First-principles data

Calculations on Al2F3 [C2/m] with GGA-PBEsol (remark: doubtful: two programs disagree under PBEsol) yield a volume per atom of 17.2 Å³ per atom.
Calculations on Rh3IrAl4 [P4/mmm] (-2% (110) biaxial strain) with HSE06 hybrid DFT yield a volume per atom of 12.8 Å³ per atom.
Calculations on RhCu7 [Fm-3m] (-2% (001) biaxial strain) with r2SCAN+rVV10 yield a volume per atom of 11.5 Å³ per atom.
Calculations on Pd3Cu4 [Immm] with EAM (force field) (remark: doubtful: it relaxed to a cell whose proportions differ from the given one's by over 8%) yield a volume per atom of 13.3 Å³ per atom.
Calculations on Sb4S3Se2Te [P3m1] (-0.75% axial strain in the [1-100] direction) with BEEF-vdW yield a volume per atom of 29.1 Å³ per atom.
With r2SCAN meta-GGA, we obtain for YLuNi2In4 [Amm2] a volume per atom of 20.2 Å³ per atom.
With r2SCAN+D4, we obtain for C4H6N4O4 [R-3] a volume per atom of 9.0 Å³ per atom. Experiment gives C4H6N4O4 (R-3) a volume of 9.41 Å³/atom (293 K, diffraction).
With HSE06+D3(BJ), we obtain for C4H4Br2HgN2 [C2/c] a volume per atom of 14.1 Å³ per atom. In experiments on C4H4Br2HgN2 (C2/c), the volume is 14.99 Å³/atom (293 K, diffraction).
Calculations on CdSnBr6 [R-3] with PET-OMAD-S (machine-learned potential) yield a volume per atom of 29.1 Å³ per atom.
Calculations on SnGeSe2 [Pmmm] with SCAN+rVV10 yield a volume per atom of 24.5 Å³ per atom.
Calculations on AgCuAl4 [C2/m] with r2SCAN meta-GGA yield a volume per atom of 15.4 Å³ per atom.
Calculations on AuCuAs2O2Se2 [P-4m2] with r2SCAN meta-GGA yield a volume per atom of 15.6 Å³ per atom.